First-principles data

Formula	Space group	System	Theory	Remark	Result	experiment
Ga5Al3As8	P-4m2	Te substituting for As (next to 1 Al and 3 Ga), 1 in 32	HSE06	doubtful: the k-mesh, or the interpolation on it, may be too coarse	calculated widest gap near the Fermi level 1.679 eV	-
SrCaMnSe3	Cmcm	-	HISS	not the ground state	calculated widest gap near the Fermi level 3.010 eV; calculated gap between filled and empty levels 3.010 eV; largest spin moment on one atom 4.484 μB	-
Ta2TiC3	Pmmm	carbon-site nitrogen (site 2 of 4), 16.7% N	MS-PBEl	-	density of states within about 0.4 eV of the Fermi level 0.320 states/eV per atom	-
Hf4O	Pm-3m	-	vdW-DF3-opt1	-	density of states within about 0.4 eV of the Fermi level 0.767 states/eV per atom	-
Ca3Ni4Si4	I-43m	neutral calcium vacancy, 33-atom cell, from the pure elements	optB86b-vdW	doubtful: it includes the strain energy of another functional's geometry	formation energy 2.4 eV	-
Mn2Ga2Ge	P-3m1	neutral germanium antisite on the manganese site, 30-atom cell	r²SCAN	-	mean outward shift of the defect site's first shell of neighbours 0.053 Å; largest shift of a host atom 0.340 Å	-
ScHfAg	-	(001) surface slab, about 12 Å thick ({001} on the underlying tetragonal axes), with Y for the outermost Sc	PBEsol	-	work function 3.6 eV	-
TaNbSn4	I4/mcm	-	HSE06	-	density of states within about 0.4 eV of the Fermi level 0.434 states/eV per atom	-
V9Mo2	C2/m	(110) surface, 4.0 Å film	PBEsol	-	density of states within about 0.2 eV of the Fermi level 1.131 states/eV per atom	-
Ti2Al3	I4/mmm	(1 0 0) face, 7.0 Å film	r²SCAN	-	surface energy 1.7 J/m2	-
Ga2AlIn3N6	P1	-	GW (G0W0@HSE06)	-	onset of strong absorption (10 per μm) 3.143 eV; reflectance at 589 nm 20.53 %; refractive index at 589 nm 2.652; extinction coefficient at 589 nm 0.104; refractive index at 193 nm 2.611; extinction coefficient at 193 nm 0.962	-
Ag2TlAlS4	I-4	aluminum-site indium, 1 in 4	TPSS	doubtful: it includes the strain energy of another functional's geometry	substitution energy 1.5 eV	-
AlPO4	Cmcm	neutral O vacancy (3-fold site), 48-atom cell	PBEsol	-	calculated widest gap near the Fermi level 4.189 eV; calculated gap between filled and empty levels 4.189 eV	undoped AlPO4 (phase not stated): optical gap 8.1 eV
molybdenum hemicarbide	P-31m	molybdenum-site lead, 1 in 18	r²SCAN	-	lattice constant a 5.257 Å; lattice constant c 4.806 Å; mean distance from the doped site to its 3 nearest neighbours 2.423 Å; change in volume per atom 2.679 %	-
W4NiIr5Co6	P1	close pair	r²SCAN	doubtful: the reference from which the result counts may be unsound	interaction energy of the pair (negative for attraction) 0.159 eV	-
digallium pentatelluride	P-1	-	mBJ	-	calculated band gap 0.8 eV	Ga2Te5 (I4/m): smallest direct gap 1.36 eV (film, optical absorption corrected for scattering)
Ba2Ag4SbAs3	C222	arsenic-site lead (5-fold site), 1 in 9	PBEsol	-	substitution energy 1.1 eV	-
Ir3CuAl4	P4/mmm	neutral iridium vacancy (site 1 of 2), 32-atom cell, from the pure elements	r²SCAN	-	formation energy 1.9 eV	-
SrRhNiGa2	I-4m2	(1 0 0) face, 4.1 Å film	HSE06	doubtful	work function 3.4 eV	-
Bi2Te3	Pnma	-	rev-vdW-DF2	-	formation energy -0.2 eV/atom	Bi2Te3 (R-3m): formation enthalpy -78.24 kJ/mol (298 K)
Au5Ag6Zn	Immm	(0 0 1) face, 6.0 Å film	PET-OMat-S (machine-learned potential)	-	surface energy 0.8 J/m2	-
In2Ga4P3As3	P1	-	r²SCAN	-	lattice constant a 4.013 Å; lattice constant b 6.636 Å; lattice constant c 10.68 Å	-
In4Al2B2Sb5As3	Imm2	-	MACE-MPA-0 (machine-learned potential)	-	formation energy 0.1 eV/atom	-
Al8PAs3Sb4	Pm	neutral aluminum vacancy (site 5 of 8), 32-atom cell	PBEsol	doubtful	net spin moment of the cell 0.903 μB	-